Simulation summary

formula, symmetry, case, method, remark, result, experiment
MgCu₂SiSSe₃, #8, under biaxial strain of +1.6% in the (001) plane, HSE06, -, lattice constant a 8.068 angstrom; lattice parameter b 8.098 angstrom; c-axis length 6.618 angstrom; crystal density 4.314 g/cm³; average distance from each atom to its closest neighbor 2.291 angstrom; shortest center-to-vertex distance in the Cu coordination polyhedron 2.315 angstrom, -
AuAsS, #29, -, HSE06+D3, -, lattice constant a 8.032 angstrom; lattice parameter b 5.801 angstrom; c-axis length 5.642 angstrom; crystal density 7.680 g/cm³; average distance from each atom to its closest neighbor 2.308 angstrom; shortest center-to-vertex distance in the As coordination polyhedron 2.254 angstrom, -
TaMo₈, #139, P = 4.5 GPa, r2SCAN, -, lattice constant a 9.455 angstrom; c-axis length 3.153 angstrom; crystal density 11.18 g/cm³; average distance from each atom to its closest neighbor 2.706 angstrom; shortest center-to-vertex distance in the Mo coordination polyhedron 2.681 angstrom; distance from molybdenum to the furthest atom in its first coordination sphere 2.754 angstrom, -
Hf₂PdNi₃Al₂, #156, -, r2SCAN, -, lattice constant a 4.098 angstrom; c-axis length 8.156 angstrom; crystal density 9.708 g/cm³; average distance from each atom to its closest neighbor 2.503 angstrom, -
CH₇N₇O₄, #7, -, r2SCAN+D3(BJ), -, lattice constant a 3.389 angstrom; lattice parameter b 7.301 angstrom; c-axis length 13.77 angstrom; crystal density 1.772 g/cm³; average distance from each atom to its closest neighbor 1.116 angstrom; angle β between the conventional lattice vectors a and c 94.49 degrees, "a = 3.599 Å (single crystal, 293 K, single-crystal X-ray diffraction, on the paper's own axes)"
orthorhombic perovskite potassium metaniobate, -, -, HSE06, -, lattice constant a 3.945 angstrom; lattice parameter b 5.714 angstrom; c-axis length 5.747 angstrom; crystal density 4.614 g/cm³; average distance from each atom to its closest neighbor 2.056 angstrom; shortest center-to-vertex distance in the Nb coordination polyhedron 1.853 angstrom, "a = 4.007 Å (perovskite, on the paper's own axes), density 4.59 g/cm³ (298 K)"
Fe₂TlS₃, #63, -, PBEsol, -, lattice constant a 8.822 angstrom; lattice parameter b 10.20 angstrom; c-axis length 5.060 angstrom; crystal density 6.013 g/cm³; average distance from each atom to its closest neighbor 2.296 angstrom, "a = 9.083, b = 10.754, c = 5.412 Å (diffraction, on the paper's own axes); Fe2TlS3 (picotpaulite): density 5.2 g/cm³ (calculated from X-ray cell)"
VFeCoPt, #47, -, PBEsol, doubtful, lattice constant a 3.605 angstrom; lattice parameter b 3.664 angstrom; c-axis length 3.668 angstrom; crystal density 12.37 g/cm³; average distance from each atom to its closest neighbor 2.570 angstrom, -